First-principles data

crystal & space group & theory & remark & formation energy from the elements [eV per atom] & observed \\
\hline
AlGa$_{2}$AsTe$_{3}$ & Cm, No. 8 & vdW-DF-cx & doubtful: it includes the strain energy of another functional's geometry & -0.32 & - \\
In$_{12}$Os$_{3}$Fe & Amm2, No. 38 & TM & doubtful: it includes the strain energy of another functional's geometry & 0.04 & - \\
Zn$_{2}$MgSSe$_{2}$ & P3m1, No. 156 & optPBE-vdW & doubtful: it includes the strain energy of another functional's geometry & -0.97 & - \\
Ti4CuTe8 & F-43m & DFT-PBEsol & - & -0.61 & - \\
CoAgK$_{2}$H$_{6}$ & P-3m1, No. 164 & PET-OMat-S (machine-learned potential) & - & -0.19 & - \\
InPd4BiSb2 & Imm2 & vdW-DF-cx & doubtful: it includes the strain energy of another functional's geometry & -0.34 & - \\
In$_{4}$NPAs$_{2}$ & Pmm2, No. 25 & DFT-r2SCAN & - & -0.21 & - \\
Ta$_{4}$PtSnTe$_{12}$ & P-1, No. 2 & TM & doubtful: it includes the strain energy of another functional's geometry & -0.35 & - \\
LiNbO3-type TiMgO$_{3}$ & - & DFT-PBEsol & - & -3.02 & TiMgO3 (geikielite, rhombohedral, R-3): formation enthalpy = -3.2601 eV/atom (298 K) \\
Ru$_{4}$Nb$_{3}$Ta & P4/mmm, No. 123 & PET-OMAD-S (machine-learned potential) & - & -0.21 & - \\
MgB$_{4}$ & Pnma, No. 62 & DFT-PBEsol & - & -0.14 & formation enthalpy = -73.67 kJ/mol (calorimetry) \\
GaCo$_{3}$Mg$_{2}$ & P6$_{3}$/mmc, No. 194 & DFT-HSE06 & doubtful: it includes the strain energy of another functional's geometry & -0.20 & - \\
Ag$_{2}$Rb$_{4}$PAs & Amm2, No. 38 & DFT-HSE06 & - & -0.37 & - \\
Ti$_{5}$Se$_{2}$S$_{2}$ & C2/m, No. 12 & PET-OMAD-S (machine-learned potential) & - & -1.29 & - \\
Co$_{8}$P$_{8}$Te$_{5}$Se$_{3}$ & P1, No. 1 & DFT-PBEsol & - & -0.46 & - \\
Mo$_{2}$WNb & Immm, No. 71 & DFT-HSE06 & doubtful: it includes the strain energy of another functional's geometry & -0.07 & - \\